Computed values

Ga2O3 (gallium sesquioxide) (No. 160) by DFT-LDA -> volume per atom 10 Å³ per atom [experiment: Ga2O3 (C2/m): volume 10.44 Å³/atom (273 K, diffraction)]
ScInZnSe3 (No. 63) by r2SCAN meta-GGA -> volume per atom 25 Å³ per atom
WIr (No. 123) by GGA-PBEsol -> DOS near EF (about ±0.2 eV) 0.451 states/eV per atom, ⟨vF⟩ 7.605 10⁵ m/s, shear modulus (VRH average) 209.4 GPa, Young's modulus E in the Hill approximation 528.0 GPa, elastic modulus C11 742.5 GPa, elastic modulus C12 109.0 GPa
Ag3Te2 (P4mm) by r2SCAN meta-GGA -> volume per atom 25 Å³ per atom
Cs2YSbTe4 (No. 10) by GGA-PBEsol -> volume per atom 38 Å³ per atom
Ba2PtSe (P4/mmm) by r2SCAN meta-GGA -> E_f -1.6 eV atom⁻¹
In2ZrF6 (No. 12), -2% uniaxial deformation along [100] by r2SCAN meta-GGA (remark: doubtful: the cell may not be fully relaxed) -> low-frequency dielectric constant 23
AlInP2 (No. 8) by GGA-PBEsol -> volume per atom 23 Å³ per atom
Sc4Ti2MgZnN2 (No. 139) by r2SCAN+rVV10 -> volume per atom 16 Å³ per atom
Lu2ZnTiO6 (No. 148) by r2SCAN+D3(BJ)-ATM -> low-frequency dielectric constant 34
VNi5 (No. 189) by BEEF-vdW -> calculated bandgap 0.0 eV
Cd3Zn2Se4Te (No. 44) by r2SCAN+SOC (remark: doubtful: it includes the strain energy of another functional's geometry) -> E_f -0.7 eV atom⁻¹
KLaTi2O6 (No. 12) by HSE06 hybrid DFT -> volume per atom 17 Å³ per atom
TaNb3Se2 (No. 99), under biaxial strain of +3% in the (001) plane by r2SCAN+D3(BJ) -> a-axis lattice constant 3.480 Å, cell parameter along the c axis 9.618 Å, D_calc 8.805 g/cc, mean distance to the closest neighbouring atom 2.718 Å, minimum distance from Se to its nearest neighbors 2.694 Å, longest Se–neighbour distance in the first coordination sphere 2.763 Å
GaAlNAs (No. 160), applied [0001]–[11-20] shear of +3.6% by HSE06 hybrid DFT -> calculated bandgap 0.0 eV
NaIBr2 (No. 12) by EV93 -> average ε∞ 3.525, orientationally averaged refractive index in the long-wavelength limit 1.877
SrPd2P4 (No. 139) by r2SCAN meta-GGA (remark: without LO-TO splitting) -> highest phonon wavenumber at q = 0 (without LO–TO splitting) 511 cm-1
Heusler TiCu2Al, under biaxial strain of -1.6% in the (001) plane by HSE06 hybrid DFT -> calculated bandgap 0.0 eV
MgSnSe2 (No. 164) by optB88-vdW -> E_f -0.9 eV atom⁻¹
Nb2Mo3 (No. 166) by LDA (VWN) -> DOS near EF (about ±0.2 eV) 0.574 states/eV per atom
TiRh2In (No. 123) by PET-MAD-S 1.6 (machine-learned potential) (remark: doubtful: it relaxed to a cell whose proportions differ from the given one's by over 8%) -> elastic modulus C44 66.50 GPa, νH 0.370, speed of sound (longitudinal, polycrystalline) 4.855 km/s, polycrystalline transverse sound velocity 2.207 km/s, elastic Debye temperature θD 295.2 K
Ca3As2P (No. 189), -1.5% uniaxial deformation along [0001] by HSE06 hybrid DFT -> volume per atom 25 Å³ per atom
ZrS3 (zirconium trisulphide) (No. 11) by HISS+SOC -> calculated bandgap 2.4 eV [experiment: band gap 1.91 eV]
Zr3IrCoNiAl3 (No. 174) by r2SCAN meta-GGA -> calculated bandgap 0.0 eV